Computed values

1. cubic Cs2AgBiCl6: PBEsol volume 30.4 Å³/atom [expt.: volume = 31.43 Å³/atom (293 K, diffraction)]
2. La2Ru4Si3GeN2 (space group Amm2): PET-OMat-S (machine-learned potential) volume 16.6 Å³/atom
3. RbY2TlSe4 (space group P-6m2, hexagonal): MS2 volume 29.6 Å³/atom
4. LaRu2BGe2 (space group P4/mmm): PET-OMAD-S (machine-learned potential) volume 16.1 Å³/atom
5. Ag2CuSbS4 (space group I-4, tetragonal): HSE12 volume 22.7 Å³/atom
6. SnPtGe (space group F-43m): r²SCAN volume 20.5 Å³/atom
7. Be2SSe (space group P-4m2, tetragonal), at 1.5 GPa: HSE06 volume 15.4 Å³/atom
8. Cd3PBrI2 (space group Pm, monoclinic): optB88-vdW volume 35.4 Å³/atom
9. MgYIr2Ga2 (space group P-3m1, trigonal): revTPSS volume 17.3 Å³/atom
10. BeCdSe2 (space group Pmn21, orthorhombic): PBEsol volume 21.7 Å³/atom
11. Cu3Sn (space group P63/mmc, hexagonal), -2% biaxial strain in the (0001) plane: PET-OMAD-S (machine-learned potential) volume 13.6 Å³/atom [expt.: unstrained Cu3Sn (Cmcm): volume = 14.27 Å³/atom (293 K, diffraction)]
12. Sc2SiO5 (space group Cmc21): PBEsol volume 11.4 Å³/atom
13. 3R-LaCuO2, +2% uniaxial strain along [11-20]: MACE-MPA-0 (machine-learned potential) volume 18.6 Å³/atom [expt.: unstrained LaCuO2 (R-3m): volume = 18.10 Å³/atom (diffraction)]
14. CdHg5S2Se4 (space group P1, triclinic), +0.5% biaxial strain in the (001) plane: PET-MAD-S 1.6 (machine-learned potential) volume 28.5 Å³/atom
15. Fe3Ga (space group Immm, orthorhombic), -1% uniaxial strain along [010]: LDA (remark: doubtful) volume 10.9 Å³/atom [expt.: unstrained Fe3Ga (Pm-3m): volume = 12.67 Å³/atom (diffraction)]
16. ZrTiO4Br4 (space group C2, monoclinic): r²SCAN+D3(BJ) volume 22.3 Å³/atom
17. Be3Zn3SeTe5 (space group P3m1, trigonal): PET-MAD-S 1.6 (machine-learned potential) volume 24.7 Å³/atom
18. La2O2Se (space group P-3m1, trigonal), at 2 GPa: PBEsol volume 19.7 Å³/atom [expt.: La2O2Se (P-3m1) at ambient pressure: volume = 20.44 Å³/atom (diffraction)]
19. Sr2Ru4Ge2AsP (space group Amm2, orthorhombic): r²SCAN volume 18.9 Å³/atom
20. MgInZr8Ag2 (space group I4/mmm, tetragonal): PBEsol (remark: doubtful: it relaxed to a cell whose proportions differ from the given one's by over 8%) volume 21.1 Å³/atom
21. RhSbS (space group P213, cubic): PBEsol volume 18.1 Å³/atom
22. Li2TiI6 (space group R-3, rhombohedral): r²SCAN+rVV10+SOC volume 32.3 Å³/atom
23. HfSnO4 (space group Cmmm), 1 + 1 superlattice: PBEsol volume 12.3 Å³/atom
24. K2RbSc3S6 (space group Cm, monoclinic): PBEsol volume 22.8 Å³/atom